First-principles data

crystal, space group, system, functional, result, lab value
BaMn2P2, I4/mmm, -, DFT-PBEsol, average DOS within approximately ±0.2 eV of the Fermi level 0.637 states/eV per atom; spin polarization near the Fermi level -38.57 %; largest atomic spin magnetic moment 1.463 μ_B, "BaMn2P2 (ThCr2Si2-type tetragonal, I4/mmm): ordered moment 4.2 μB (powder, for Mn, neutron diffraction)"
SbSe5Ta, I4mm, -, DFT-PBE, V/N 48.8 A^3/atom, -
AlN3P2, C2/m, +0.5% biaxial strain parallel to (001), rev-vdW-DF2, calculated E_g 0.00 eV, -
MgGeZn2O4, Cm, -, MACE-MPA-0 (machine-learned potential), arithmetic mean of the Voigt and Reuss shear moduli 28.51 GPa; E_Hill 77.63 GPa; VRH Poisson's ratio 0.362; polycrystalline longitudinal elastic wave velocity v_l 5.286 km/s; polycrystalline transverse sound velocity 2.461 km/s; Debye temperature derived from elastic moduli 352.1 K, -